Cd3Zn3SeTe5 (P3m1), +3% uniaxial strain along [0001], other dimensions held | HSE06 | min. optical phonon freq. at Γ (imag. as negative) 22.35 cm-1
BN (boron nitride) (#42), [100]–[010] shear strain: +1.5% | LDA | calculated lowest direct bandgap 4.426 eV [measured: BN (hexagonal (h-BN), P63/mmc): smallest direct gap = 6.4 eV (film, 300 K, photocurrent spectroscopy)]
Cu2CaGeTe4 (I-42m) | HSE03 | calculated energy gap 1.26 eV
CaMgH2N2 (Pnnm) | SOGGA | hole conductivity effective mass (directional harmonic mean) 0.523 mₑ | polycrystalline shear modulus in the Voigt-Reuss-Hill approximation 60.53 GPa | Young's modulus (Voigt–Reuss–Hill average) 150.2 GPa | maximum phonon frequency at Γ (simulation cell) 3117 cm-1 | VRH Poisson's ratio 0.241 | polycrystalline longitudinal sound velocity 7.921 km/s